PBEsol+SOC run on zinc-blende GaP (F-43m), (110) surface, 11.7 Å film finished: EA = 4.23 eV [experiment: electron affinity = 3.74 eV ((110) face, photoemission ionisation energy less the band gap)]
HSE06@PBE run on GaAlP2 (R3m), (11-20) surface, 5.8 Å film finished: EA = 4.82 eV